Computed values

| Formula | Space group | Case | Functional | Remark | Result | observed |
|---|---|---|---|---|---|---|
| Al$_2$SbP | #122 | - | HSE06+D3 | - | volume 23.6 Å³/atom | - |
| CoNdGe | #129 | - | r²SCAN | - | ΔH$_f$ -0.61 eV per atom | - |
| Zr$_3$Hf$_6$N (041) | #36 | - | r²SCAN | - | surface energy γ 2.05 J m-2 | - |
| frankdicksonite (BaF$_2$) | - | - | r²SCAN | - | phononic thermal conductivity κ$_{ph}$ parallel to the crystallographic a axis at 300 K from the BTE at the r2SCAN level 7.96 W/mK; κ$_{lat}$,b (300 K, BTE, r2SCAN) 7.96 W/mK; c-axis κ$_{lat}$ at 300 K from first-principles Boltzmann transport (r²SCAN) 7.96 W/mK; κ-weighted median phonon MFP (r2SCAN, BTE, 300 K) 49.5 nm; average lattice thermal conductivity κ$_L$ at 300 K without isotope scattering (Boltzmann transport equation, r2SCAN) 7.99 W/mK; four-phonon contribution to the total scattering rate of heat-carrying phonons at 300 K (BTE, r2SCAN) 8.6 % | thermal conductivity = 11.7 W/(m K), thermal conductivity = 12 W/(m K) |
| NdPrSb | #139 | - | r²SCAN | - | volume 31.4 Å³/atom | - |
| rock-salt LaP | Fm-3m | - | r²SCAN | - | ΔH$_f$ -1.82 eV per atom | formation enthalpy = -72.2 kcal/mol (NaCl type) |
| Cu$_3$K$_2$Ge$_4$SiO$_{14}$ | #2 | - | r²SCAN+U | - | maximum local moment m$_{max}$ 0.71 μ_B; magnetic polarization J 0.00 T; energetic preference for ferromagnetism over the lowest-lying alternative ordering -1 meV per magnetic atom | - |
| chalcopyrite-type SnZnP$_2$ | - | temperature: 300, grain: 20, mass of: Sn, mass: 72.6 | Boltzmann equation in r²SCAN, with Sn's mass set to 72.6 | - | average lattice thermal conductivity at 300 K (BTE, r2SCAN) with the atomic mass of one element changed 37.49 W/mK; largest eigenvalue of κ$_{lat}$ (r2SCAN, phonon BTE, T = 300 K, one element's mass altered) 37.56 W/mK; minimum over directions of the lattice thermal conductivity κ$_l$ at 300 K from r2SCAN Boltzmann transport with mass substitution on one element 37.36 W/mK; ratio of κ$_{ph}$ along the most conductive direction to that along the least conductive at 300 K with one element assigned a different mass (Boltzmann transport, r²SCAN meta-GGA) 1.01; direction-averaged κ$_L$ at 300 K without isotope scattering (r2SCAN phonon BTE, modified atomic mass for one element) 40.54 W/mK; mean relative phonon linewidth at 300 K (BTE, r2SCAN, one element's mass changed) 0.71 % | - |
| CoZrSc$_2$ | #62 | - | r²SCAN | - | frequency of the highest optical mode at q = 0 neglecting LO–TO splitting 260 cm-1; lowest optical phonon frequency -14 cm-1 | - |
| ZrHf$_4$N$_5$ | #87 | - | PBEsol | - | bulk modulus B 282 GPa | - |
| Ru$_2$TaSc | #225 | - | r²SCAN | - | ΔH$_f$ -0.68 eV per atom | - |
| VTaO$_4$ | #109 | - | r²SCAN | - | shear modulus μ 108 GPa; Young's modulus 280 GPa | - |
| ZnCo$_4$Ti$_3$ (12$\bar{3}$8) | #166 | - | r²SCAN | - | surface energy γ 2.68 J m-2 | - |
| Er$_2$LaSi$_4$ | #71 | - | r²SCAN | 4f moments left out | net magnetization 0.00 μB per atom | - |
| magnetoplumbite-type Ga$_{12}$SrO$_{19}$ (10$\bar{1}$3) | - | - | r²SCAN+rVV10 | may be polar | surface energy γ 2.04 J m-2 | - |
| In$_5$Hg$_4$Te | #166 | - | r²SCAN+rVV10, for the best-conducting or the mean polarisation | - | lowest plasmon excitation energy (polarization-averaged or polarized along the best-conducting direction) 10.98 eV | - |
| chalcopyrite MgSnAs2 | I-42d | - | r²SCAN | - | lattice thermal conductivity along the most conductive direction at 300 K (BTE, r2SCAN) 14.47 W/mK | - |
| Zn$_2$Ni$_3$Ca | #191 | - | r²SCAN+rVV10 | - | ΔH$_f$ -0.24 eV per atom | - |
| Hf$_2$ScN$_3$ | #71 | - | r²SCAN | - | bulk modulus B 260 GPa | - |
| Rb$_2$As$_3$ | #69 | - | r²SCAN+rVV10 | - | mass density 3.81 g/cm^3; energy relative to the most stable decomposition products -22 meV/atom; cohesive energy (E$_{coh}$) 2.71 eV per atom | - |
| tetradymite-type Sb$_2$Te$_2$Se | - | - | HSE06 | - | calculated minimum direct energy gap 0.36 eV | band gap = 0.34 eV (296 K, optical transmission) |
| trigonal Al₂Si₂Tb | P3̄m1 | (101̄1) slab | r²SCAN+rVV10 | - | surface energy γ 1.02 J m-2 | - |
| Lu$_2$EuO$_4$ | #62 | - | r²SCAN | - | ΔH$_f$ -3.62 eV per atom | - |
| Ca5Nb4O15 | P-3c1 | (01-12) surface | r²SCAN | - | surface energy γ 1.10 J m-2 | - |